Simulation summary

compound  symmetry  method  remark  ΔH_f [eV atom⁻¹]  experiment
Au₆HfPd₂  C2/m  HSE06  doubtful: it includes the strain energy of another functional's geometry  -0.37  -
SnZnGe2O6  C2/c  vdW-DF-C09  doubtful: it includes the strain energy of another functional's geometry  -1.50  -
Hf₂O₇Sr₃  Ccce  r2SCAN  -  -3.53  -
Cl₈F₂In₄TiV  I4/mmm  PBEsol  -  -1.43  -
ordered KI₁.₅Br₀.₅  C2/m  PBEsol  -  -1.14  -
BiLa₆O₆Sb  Cm  MACE-MPA-0+D3(BJ) (machine-learned potential)  -  -2.99  -
monoclinic OTi  -  r2SCAN  -  -2.78  formation enthalpy = -542.6 kJ/mol (298 K, Kubaschewski thermochemical tables)
Sc5Pd4Al  P4/mmm  PET-OMat-S (machine-learned potential)  -  -0.81  -